Calculated properties

Formula & Space group & System & Method & Calculated band gap [eV] & observed \\
\hline
Ga₂AlN₃ (gallium aluminum nitride) & P3m1 & - & PBE+D3(BJ) & 2.2 & Ga2AlN3 (alloy, P63mc): band gap 4.09 eV (film, photoluminescence peak) \\
enargite-type copper selenophosphate & - & ε_biax = +1% in the (100) plane, all other strains zero & mBJ & 0.6 & Cu3PSe4 (Pmn21): optical gap 1.4 eV (at room temperature, by diffuse reflectance, on a powder) \\